crystal, space group, case, experiment, functional, remark, result
α-SrSi2, -, -, volume = 23.26 Å³/atom (diffraction), PET-OMat-S (machine-learned potential), -, cell volume per atom 24 A^3/atom
GeSb2Te4, I-4m2, -, "GeSb2Te4 (layered tetradymite-like, R-3m): formation enthalpy = -79.14 kJ/mol (298 K, silver-saturated, extrapolated from 455-505 K, EMF of galvanic cells)", DFT-r2SCAN, doubtful: it includes the strain energy of another functional's geometry, formation energy per atom 0.0 eV per atom
MgHfO3, R32, -, -, DFT-r2SCAN, doubtful, average electron effective mass 0.92 m0
TaNbN, P4/nmm, -1.6% uniaxial strain along [110], -, DFT-PBEsol, -, lattice constant a 3.103 Å; c 7.960 Å; D_calc 12.48 g/cc; mean nearest-neighbor separation 2.202 Å; minimum distance from N to its nearest neighbors 2.193 Å; distance from N to its farthest first-shell neighbor 2.236 Å
LaLu2AlO6, Pmn21, -, -, MACE-MPA-0 (machine-learned potential), -, bulk elastic modulus 123 GPa
CdGeAs4N2, P-6m2, -, -, MACE-MPA-0 (machine-learned potential), doubtful: it relaxed to a cell whose proportions differ from the given one's by over 8%; without LO-TO splitting, maximum zone-center phonon frequency (no LO-TO splitting) 529 1/cm
HfZrVN3, Imm2, -1% biaxial strain in the (001) plane, -, SevenNet-l3i5 (machine-learned potential), -, strain-induced change in total energy 2.874 meV per atom; ⟨σ_∥⟩ (tension positive) -4.225 GPa
NbTe2, R3m, at 8 GPa, NbTe2 (hexagonal) at ambient pressure: density = 7.6 g/cm³ (298 K), PBE+D3(BJ), -, "lattice constant a 3.495 Å; c 19.16 Å; D_calc 8.557 g/cc; mean nearest-neighbor separation 2.738 Å; ⟨d_NN⟩ (Te site, 3-fold coordination) 2.739 Å"
GeIn3SbS7, P3m1, on the lattice of GeBi3SbS7, -, DFT-r2SCAN, -, calculated energy gap 0.6 eV
Pt2Mo-type MoNi2, Immm, -, -, PET-MAD-S 1.6 (machine-learned potential), -, cell volume per atom 12 A^3/atom
trigonal Se, P3221, -0.75% uniaxial strain along [11-20], "unstrained Se (hexagonal, P3121): density = 4.8 g/cm³ (300 K); unstrained Se (γ, P3121): a = 4.36, c = 4.96 Å", PBE+D3(BJ), -, lattice constant a 4.059 Å; c 5.142 Å; D_calc 5.387 g/cc; mean nearest-neighbor separation 2.445 Å; minimum distance from Se to its nearest neighbors 2.445 Å; distance from Se to its farthest first-shell neighbor 2.447 Å
ZrSn2N4, Pm, -, -, PET-MAD-S 1.6 (machine-learned potential), -, cell volume per atom 17 A^3/atom
Li8PtO6, R-3, -, -, DFT-r2SCAN, -, calculated E_g^dir 2.591 eV
wolframite-type ScNbO4, -, under biaxial strain of +1% in the (001) plane, "unstrained ScNbO4 (monoclinic wolframite-type, P2/c): band gap = 4.8 eV (powder, UV-vis diffuse reflectance)", HSEsol, -, calculated energy gap 5.0 eV
WMo3S8, P-6m2, -, -, DFT (LDA), -, average electron effective mass 0.54 m0
ordered MoSe1.5Te0.5, P3m1, +1% strain applied along the [11-20] axis, -, PBE+D3(BJ), -, hole effective mass (harmonic mean over directions) 1.105 m0; strain-induced change in total energy 0.955 meV per atom; applied uniaxial stress (σ > 0 for tension) 1.552 GPa